Simulation summary

tetragonal CaBiO$_{2}$I (space group I4mm) by r2SCAN+D3(BJ) -> enthalpy of formation -2.10 eV/atom
tetragonal zinc bromide (ZnBr$_{2}$) (space group I$\bar{4}$2d) by GGA-PBEsol -> average volume per atom 29.3 Å3/atom [measured: ZnBr2 (I41/acd): volume 29.42 Å³/atom (diffraction)]
orthorhombic MgVGaO4 (space group Imma), Ni on the vanadium site (Ni(V)), sublattice concentration 1/4 by WC (remark: doubtful: it includes the strain energy of another functional's geometry) -> substitutional energy 3.09 eV
Al5P2Sb3 (space group I-4m2) by GGA-PBEsol -> bulk modulus B 64 GPa
SrRhAs (space group P63/mmc), (11-20) surface, 6.2 Å film by TM -> density of states within about 0.2 eV of the Fermi energy 0.632 states/eV per atom
rhombohedral U$_{2}$S$_{3}$OCl$_{4}$ (space group R3m) by HSE06+D3(BJ) -> computed energy gap 2.70 eV
orthorhombic V$_{3}$C$_{2}$ (space group Cmcm), Fe$_\text{V}$ center (4-fold site), 1/18 substitution by r²SCAN -> a-axis length 2.904 Å, unit-cell edge length b 9.395 Å, c-axis length 7.044 Å, doped-site bond distance d$_{avg}$, averaged over the 4 nearest neighbours 1.936 Å, change in cell volume per atom -0.932 %
TaAs2 (space group I4/mmm), (101) surface, 9.5 Å film by LDA (VWN) (remark: doubtful) -> density of states within about 0.2 eV of the Fermi energy 0.466 states/eV per atom
epsilon-indium sulfide, Ti$_\text{In}$ center, 1/16 substitution by GGA-PBEsol -> cell spin magnetic moment 0.926 μB, maximum site-projected spin moment 0.562 μB
orthorhombic strontium peroxide (SrO$_{2}$) (space group Immm), (1 0 0)-oriented surface, 10.5 Å thick film by HSE -> computed energy gap 3.31 eV
BaAl2Sn2 (space group I4/mmm), (100) surface, 7.0 Å film by GGA-PBEsol -> avg. NN distance r$_{NN}$ 2.956 Å, z$_{max}$ − z$_{min}$ of the slab's atomic positions 4.897 Å, min. internuclear distance 2.775 Å
orthorhombic Pt$_{3}$Ni$_{5}$ (space group Cmmm), Pd$_\text{Pt}$ center (next to 8 Ni and 4 Pt), 1/12 substitution by r²SCAN -> density of states within about 0.4 eV of the Fermi energy 1.097 states/eV per atom, spin polarisation near the Fermi level -67.41 %, cell spin magnetic moment 22.05 μB, maximum site-projected spin moment 0.940 μB
trigonal Pd$_{7}$Cu$_{2}$ (space group P$\bar{3}$1m) by BEEF-vdW -> density of states within about 0.4 eV of the Fermi energy 1.283 states/eV per atom
triclinic Sc$_{3}$In$_{7}$ (space group P$\bar{1}$), Zr$_\text{Sc}$ center (next to 10 In and 2 Sc), 1/9 substitution by GGA-PBEsol -> substitutional energy 0.20 eV
ordered In$_{0.25}$Ga$_{0.75}$Se$_{0.75}$S$_{0.25}$, neutral V$_\text{Se}$ center (next to 3 Ga) in a sheet, 48-atom supercell, referenced to the pure elements by optB88-vdW (remark: doubtful: it includes the strain energy of another functional's geometry) -> E$_{f}$ 2.60 eV
Zn2GeSiAs4 (space group I-4) by MS1 (remark: doubtful) -> CBM effective mass 0.17 m_0
rhombohedral Ba$_{2}$AuO$_{2}$Br (space group R$\bar{3}$m), (11$\bar{2}$0)-oriented surface, 8.6 Å thick film by r2SCAN+D4 -> E$_{vac}$ − E$_{CBM}$ 1.12 eV
Ba2ZnO3 (space group C2/c), Cs substituting for Ba (site 1 of 2), 1 in 8 by r²SCAN -> a-axis length 5.811 Å, unit-cell edge length b 11.51 Å, c-axis length 12.75 Å, doped-site bond distance d$_{avg}$, averaged over the 6 nearest neighbours 2.980 Å, change in cell volume per atom 1.959 %
Ta6GeSe11 (space group P31m), middle pair by r2SCAN+D3(BJ)-ATM+SOC (remark: doubtful: it includes the strain energy of another functional's geometry) -> pair binding energy (negative = bound) 0.199 eV
monoclinic Sc$_{4}$AsTe$_{4}$ (space group C2/m) by GGA-PBEsol -> average volume per atom 25.2 Å3/atom
RuSn (space group Pm-3m), neutral Sn vacancy, 32-atom cell by r2SCAN0 -> computed energy gap between occupied and unoccupied states 0.000 eV
orthorhombic HfZr$_{5}$GaSb$_{2}$ (space group Amm2) by r²SCAN -> enthalpy of formation -0.73 eV/atom
tetragonal Pd$_{5}$Cu$_{4}$ (space group I4/mmm), (1 0 1)-oriented surface, 13.4 Å thick film by HSE03 -> density of states within about 0.2 eV of the Fermi energy 0.445 states/eV per atom
monoclinic NaMn$_{3}$O$_{6}$ (space group C2/m), (1 0 0)-oriented surface, 9.4 Å thick film by HISS -> net spin moment 1.00 μB/atom
rhombohedral strontium uranate (SrUO$_{4}$) (space group R$\bar{3}$m), (11$\bar{2}$0)-oriented surface, 7.8 Å thick film by GGA-PBEsol -> ionization potential (IP) 4.84 eV
tetragonal PdNi$_{4}$ (space group I4/mmm) by GGA-PBEsol -> transverse acoustic velocity v$_{T}$ in polycrystalline form 3.065 km/s, Θ$_{D}$ (elastic) 454.9 K
rhombohedral Pt$_{4}$Ag (space group R$\bar{3}$m), neutral V$_\text{Ag}$ center, 35-atom simulation cell by vdW-DF2 -> density of states within about 0.4 eV of the Fermi energy 1.267 states/eV per atom
tetragonal VSiSb (space group P4/nmm), (1 0 0)-oriented surface, 8.8 Å thick film by MVS (remark: doubtful) -> net spin moment 0.19 μB/atom
rhombohedral Pd$_{4}$In$_{3}$ (space group R$\bar{3}$), Ag$_\text{In}$ center, 1/12 substitution by HSE -> substitutional energy 1.04 eV
tetragonal ZrNi$_{4}$P$_{2}$ (space group P4$_{2}$/mnm), neutral V$_\text{Zr}$ center, 28-atom simulation cell by r²SCAN -> density of states within about 0.4 eV of the Fermi energy 0.664 states/eV per atom
Sc5CSe4 (space group I4/m), P substituting for Se, 1 in 12 by HSE -> density of states within about 0.4 eV of the Fermi energy 0.350 states/eV per atom
monoclinic PdPtAs$_{4}$ (space group P2$_{1}$/c), (0 0 1)-oriented surface, 9.0 Å thick film by r²SCAN -> γ$_{surf}$ 1.05 J/m^2